Compound, Space group, Case, Functional, Remark, Result, experiment
V6CuAg3, Amm2, -, r²SCAN, -, cell volume per atom 14.3 Å3/atom, -
rutile germanium(IV) oxide, No. 136, shear strain of +3% between the [001] and [110] directions, rigid-ion Morse (force field), without LO-TO splitting, top zone-centre optical mode 976 cm⁻¹, "unstrained GeO2 (rutile-type, P42/mnm): highest zone-centre phonon 873 cm⁻¹ (300 K, micro-Raman spectroscopy)"
CGe₂Si₅, No. 156, -, rSCAN, -, mean density of states in a window of roughly ±0.2 eV centred on EF 0.056 states/eV per atom, -
InGaSe₂, No. 31, -, DFT-LDA, -, me* 0.15 m_0, -